Computed values

We ran HSE06 hybrid DFT on GaAlO3 [R-3] and found that its calculated direct band gap is 6.144 eV. In experiments on GaAlO3 (alloy, R-3c), the band gap is 6.45 eV (film, XPS energy-loss onset).

We ran SOGGA on CaMgZn2Al [I-4m2] (+0.75% biaxial strain in the (001) plane) and found that its wavenumber of the lowest-lying optical phonon at the Brillouin zone centre (negative if imaginary) is 106.6 1/cm.

We ran r²SCAN+D3(BJ) on NS2O [No. 2] (under an applied pressure of 8 GPa) (remark: without LO-TO splitting) and found that its top zone-centre optical mode is 1189 1/cm.

We ran r2SCAN meta-GGA on Sc4Ba3O9 [No. 166] (fixed Ba3Lu4O9 cell) (remark: without LO-TO splitting) and found that its top zone-centre optical mode is 619 1/cm.

We ran PBEsol on HSE06 bands with spin–orbit coupling on CdMgS2 [No. 160] (remark: doubtful) and found that its mean mobility of electrons over crystal directions at 300 K is 283.2 cm2/V·s, its μe in the basal plane at 300 K is 287.1 cm2/V·s, its electron mobility (∥ c, 300 K) is 275.4 cm2/V·s, its mean mobility of electrons parallel to the strained plane at T = 300 K is 287.1 cm2/V·s, its out-of-plane electron mobility at 300 K under in-plane strain is 275.4 cm2/V·s and its p-type carrier mobility at 300 K (orientational average) is 19.49 cm2/V·s.

We ran r2SCAN meta-GGA on CrNb5 [No. 65] (-2.4% biaxial strain parallel to (010)) and found that its wavenumber of the lowest-lying optical phonon at the Brillouin zone centre (negative if imaginary) is 117.1 1/cm.

When Pb4Fe2RuIrSr2 [No. 21] is calculated with LDA+SOC, the density of states within about 0.2 eV of the Fermi energy is 1.083 states/eV per atom, the highest spin moment of any atom is 2.251 Bohr magnetons and the maximum absolute local orbital moment is 0.104 Bohr magnetons.

We ran r2SCAN meta-GGA on V2B3 [No. 63] and found that its longest B–X distance (X = first-shell neighbor) is 1.757 Å.

We ran HSE06 hybrid DFT on Mn [R-3m] (+1% biaxial strain in the (0001) plane) (remark: doubtful: the cell may not be fully relaxed) and found that its density of states within about 0.2 eV of the Fermi energy is 0.826 states/eV per atom, its ⟨vF⟩ is 3.790 10⁵ m/s, its energy difference ΔE with respect to the unstrained lattice is 5.259 meV atom⁻¹ and its ⟨σ∥⟩ (tension positive) is 4.719 GPa.

When MgK2SiTe4 [No. 82] is calculated with HSE06 hybrid DFT (remark: doubtful), the harmonic mean of the directional hole effective masses is 0.961 mₑ.

We ran r2SCAN meta-GGA on BaAuAgGe2 [F222] and found that its density of states within about 0.4 eV of the Fermi energy is 0.369 states/eV per atom.

When VTa2N3 [No. 194] is calculated with HSE06 hybrid DFT, the formation enthalpy is -1.0 eV/atom.

When In3AsSb2 [No. 115] is calculated with PET-OMAD-S (machine-learned potential), the volume is 32 Å³/atom.

When InSBr [C2/m] is calculated with rVV10, the calculated direct band gap is 1.285 eV.

When InVO4 [Cmcm] (+1.6% uniaxial strain along [100], other dimensions held) is calculated with r2SCAN meta-GGA, the total (electronic + ionic) dielectric constant is 9.

We ran WC on CuBaGe [No. 187] and found that its density of states within about 0.2 eV of the Fermi energy is 0.813 states/eV per atom and its ⟨vF⟩ is 3.575 10⁵ m/s.

We ran optB88-vdW on CuIrCa2N2 [No. 47] and found that its density of states within about 0.2 eV of the Fermi energy is 0.320 states/eV per atom.

When B1 strontium monoxide (-2.4% biaxial strain parallel to (110)) is calculated with rigid-ion Morse (force field), the volume is 17 Å³/atom. In experiments on unstrained SrO (Fm-3m), the volume is 17.01 Å³/atom (diffraction).

When CuPN2 [No. 122] (under uniaxial strain of +0.8% in the [001] direction) is calculated with TM, the calculated direct band gap is 2.082 eV.

We ran DFT (PBEsol) on MnSr2O3 [No. 71] (under uniaxial strain of +0.5% in the [010] direction) and found that its volume is 14 Å³/atom.

We ran DFT (PBEsol) on NiRu3Mo2 [No. 187] ([11-20], [1-100] shear strain component = +4.5%) and found that its wavenumber of the lowest-lying optical phonon at the Brillouin zone centre (negative if imaginary) is 66.84 1/cm.

We ran DFT (PBEsol) on CdScCsBr6 [No. 149] and found that its K0 is 14 GPa.

When Pd3Co2MnTi3Zr3 [No. 35] is calculated with r2SCAN meta-GGA, the mean interatomic distance between manganese and its 4 nearest neighbouring atoms is 2.515 Å.

When Cd2MgCaO4 [No. 65] is calculated with MACE-MPA-0 (machine-learned potential), the modulus of rigidity (Hill average) is 61.22 GPa, the Hill-averaged Young's modulus is 157.2 GPa, the frequency of the highest optical mode at Γ in the computed cell is 492.4 1/cm, the excess enthalpy over a mechanical mixture of Cmmm CaMg3O4 and Cmmm CaCd3O4 is 23.50 meV atom⁻¹, the ν_VRH is 0.283 and the longitudinal sound velocity vl (polycrystalline) is 5.929 km/s.

We ran r2SCAN meta-GGA on cristobalite-type PNO [No. 24] (-1% biaxial strain parallel to (010)) and found that its longest O–X distance (X = first-shell neighbor) is 1.588 Å and its (010) out-of-plane strain is 0.046 %.

When AgMnInSe3 [P1] is calculated with DFT-LDA, the highest spin moment of any atom is 3.907 Bohr magnetons.

We ran TASK on BiSbOS2 [No. 129] and found that its harmonic mean of the directional hole effective masses is 0.063 mₑ.

We ran SCAN0 on BiBaNa [No. 216] and found that its calculated E_gap is 2.0 eV.

We ran HSE06 hybrid DFT on HgCd3MgSeTe4 [No. 8] and found that its volume is 34 Å³/atom.

We ran DFT (PBEsol) on AlGa3N4 [No. 6] and found that its volume is 11 Å³/atom.

We ran optB88-vdW on AgNb2C [No. 166] and found that its formation enthalpy is -0.3 eV/atom.

We ran DFT (PBEsol) on Al4SrS7 [No. 15] (under uniaxial strain of +2% in the [010] direction, other dimensions fixed) and found that its wavenumber of the lowest-lying optical phonon at the Brillouin zone centre (negative if imaginary) is 29.24 1/cm, its mean electronic dielectric constant ε∞ is 4.594 and its long-wavelength index of refraction (isotropic average) is 2.143.